First-principles data

B33 TiNi (space group Cmcm); DFT-PBEsol; electronic DOS in a window of about ±0.2 eV centered on the Fermi energy 0.669 states/eV per atom; ⟨vF⟩ 2.119 10⁵ m/s; direction-averaged Drude plasma frequency 2.777 eV; ⟨ρλ⟩ (orientational average) 21.45 10⁻¹⁶ Ω m²
MoPt2-type Pt₂V (space group Immm); DFT-PBEsol; electronic DOS in a window of about ±0.2 eV centered on the Fermi energy 0.676 states/eV per atom; ⟨vF⟩ 4.691 10⁵ m/s; Hill shear modulus 134.4 GPa; Young's modulus (Voigt–Reuss–Hill average) 347.8 GPa; ν (Hill average) 0.294; longitudinal wave velocity of the polycrystalline aggregate 5.164 km s⁻¹
CuNi (space group P4/mmm), cell parameters taken from AuCu; MS2; electronic DOS in a window of about ±0.2 eV centered on the Fermi energy 1.459 states/eV per atom; ⟨vF⟩ 2.337 10⁵ m/s; spin polarisation in the vicinity of the Fermi level -76.29 %; largest atomic spin magnetic moment 0.647 Bohr magnetons
AgPZn (space group F-43m); DFT-PBEsol; electronic DOS in a window of about ±0.2 eV centered on the Fermi energy 0.086 states/eV per atom; elastic stiffness c11 117.0 GPa; elastic stiffness c12 79.96 GPa; elastic stiffness c44 -9.97 GPa
OsB2 (space group P63/mmc); DFT-PBEsol; electronic DOS in a window of about ±0.2 eV centered on the Fermi energy 0.323 states/eV per atom; Hill shear modulus 193.6 GPa; Young's modulus (Voigt–Reuss–Hill average) 489.2 GPa; elastic stiffness c11 485.9 GPa; elastic stiffness c12 188.2 GPa; elastic stiffness c13 248.6 GPa [lab value: OsB2 (Pmmn): Young's modulus = 410 GPa (polycrystal, nanoindentation)]
AlCNb (space group P4/nmm); DFT (r2SCAN); electronic DOS in a window of about ±0.2 eV centered on the Fermi energy 0.449 states/eV per atom; direction-averaged Drude plasma frequency 6.206 eV; Drude ħω_p (ab-plane component) 6.783 eV; free-carrier plasma energy in the c direction 4.851 eV; ⟨ρλ⟩ (orientational average) 9.081 10⁻¹⁶ Ω m²; product of resistivity and electron mean free path in the ab plane 7.768 10⁻¹⁶ Ω m²
Co₂RhTa (space group P4/mmm); DFT-PBE; electronic DOS in a window of about ±0.2 eV centered on the Fermi energy 0.829 states/eV per atom; ⟨vF⟩ 3.091 10⁵ m/s
D022 TiAl3 (space group I4/mmm); DFT (r2SCAN); electronic DOS in a window of about ±0.2 eV centered on the Fermi energy 0.404 states/eV per atom; ⟨vF⟩ 5.002 10⁵ m/s
CaF2-type CoSi₂, -0.75% [001] uniaxial strain; WC; electronic DOS in a window of about ±0.2 eV centered on the Fermi energy 0.335 states/eV per atom; ⟨vF⟩ 7.585 10⁵ m/s
AlHfPd₂ (space group Fm-3m), cell parameters taken from HfCu₂Al; DFT (r2SCAN); electronic DOS in a window of about ±0.2 eV centered on the Fermi energy 0.520 states/eV per atom; ⟨vF⟩ 4.907 10⁵ m/s
CHfSiZr (space group P4/mmm); DFT-PBE; electronic DOS in a window of about ±0.2 eV centered on the Fermi energy 0.189 states/eV per atom; ⟨vF⟩ 4.314 10⁵ m/s
B2 TiOs (space group Pm-3m); DFT (LDA); electronic DOS in a window of about ±0.2 eV centered on the Fermi energy 0.219 states/eV per atom; direction-averaged Drude plasma frequency 4.927 eV; ⟨ρλ⟩ (orientational average) 16.65 10⁻¹⁶ Ω m²
B2 InPd; DFT (LDA); electronic DOS in a window of about ±0.2 eV centered on the Fermi energy 0.336 states/eV per atom; ⟨vF⟩ 10.75 10⁵ m/s; Hill shear modulus 34.40 GPa; Young's modulus (Voigt–Reuss–Hill average) 95.89 GPa; elastic stiffness c11 171.1 GPa; elastic stiffness c12 139.9 GPa
Al₅RhTa₂ (space group P4/mmm), cell parameters taken from W₂RhAl₅; DFT-PBEsol; electronic DOS in a window of about ±0.2 eV centered on the Fermi energy 0.526 states/eV per atom
Al (space group Fm-3m), +1.6% biaxial strain in the (111) plane, other dimensions held; DFT-PBEsol; electronic DOS in a window of about ±0.2 eV centered on the Fermi energy 0.399 states/eV per atom; ⟨vF⟩ 14.97 10⁵ m/s; direction-averaged Drude plasma frequency 12.51 eV; Drude ħω_p (ab-plane component) 12.57 eV; free-carrier plasma energy in the c direction 12.38 eV; ⟨ρλ⟩ (orientational average) 4.966 10⁻¹⁶ Ω m² [lab value: unstrained Al (Fm-3m): plasma energy = 14.9 eV, plasma energy = 12.3 eV (Drude fit to optical data), plasma energy = 12.5 eV (298 K, intraband Drude strength, optical), product of resistivity and mean free path = 7.6 10⁻¹⁶ Ω m² (single crystal, by Fuchs' model, residual resistivity against thickness)]
NbRu2Al (space group Fm-3m); DFT (LDA); electronic DOS in a window of about ±0.2 eV centered on the Fermi energy 0.093 states/eV per atom
CZr (space group Fm-3m), cell parameters taken from TaC; AM05; electronic DOS in a window of about ±0.2 eV centered on the Fermi energy 0.136 states/eV per atom; direction-averaged Drude plasma frequency 3.619 eV; ⟨ρλ⟩ (orientational average) 25.56 10⁻¹⁶ Ω m²
Pt, +2.4% biaxial strain in (001), no Poisson relaxation; DFT-PBEsol; electronic DOS in a window of about ±0.2 eV centered on the Fermi energy 1.892 states/eV per atom; ⟨vF⟩ 4.076 10⁵ m/s; direction-averaged Drude plasma frequency 8.438 eV; Drude ħω_p (ab-plane component) 8.431 eV; free-carrier plasma energy in the c direction 8.451 eV; ⟨ρλ⟩ (orientational average) 3.605 10⁻¹⁶ Ω m² [lab value: unstrained Pt (Fm-3m): plasma energy = 5.15 eV (Drude fit by eye to infrared optical constants), plasma energy = 5.1 eV, plasma energy = 6.6 eV (300 K, infrared Drude fit)]
AlB2-type ScB2 (space group P6/mmm); DFT (r2SCAN); electronic DOS in a window of about ±0.2 eV centered on the Fermi energy 0.281 states/eV per atom; ⟨vF⟩ 6.309 10⁵ m/s; direction-averaged Drude plasma frequency 5.578 eV; Drude ħω_p (ab-plane component) 5.699 eV; free-carrier plasma energy in the c direction 5.328 eV; ⟨ρλ⟩ (orientational average) 10.59 10⁻¹⁶ Ω m²
B1 NZr; vdW-DF-cx; electronic DOS in a window of about ±0.2 eV centered on the Fermi energy 0.327 states/eV per atom; ⟨vF⟩ 10.35 10⁵ m/s; direction-averaged Drude plasma frequency 8.916 eV; ⟨ρλ⟩ (orientational average) 6.536 10⁻¹⁶ Ω m² [lab value: NZr (Fm-3m): plasma energy = 8.08 eV (film, Drude-Lorentz fit to a published dielectric function)]
LaSe (space group Fm-3m), on the lattice of LaS; DFT-PBE; electronic DOS in a window of about ±0.2 eV centered on the Fermi energy 0.543 states/eV per atom; ⟨vF⟩ 7.458 10⁵ m/s; Hill shear modulus 38.82 GPa; Young's modulus (Voigt–Reuss–Hill average) 104.4 GPa; elastic stiffness c11 277.0 GPa; elastic stiffness c12 29.00 GPa
As₂CaMo₂ (space group I4/mmm); revTPSS; electronic DOS in a window of about ±0.2 eV centered on the Fermi energy 0.672 states/eV per atom
D022 Al₃V, +4.5% [110] uniaxial strain; DFT-PBE (remark: doubtful); electronic DOS in a window of about ±0.2 eV centered on the Fermi energy 0.222 states/eV per atom
full-Heusler Ga₂IrLi, under 3 GPa; DFT (r2SCAN); electronic DOS in a window of about ±0.2 eV centered on the Fermi energy 0.343 states/eV per atom; ⟨vF⟩ 8.879 10⁵ m/s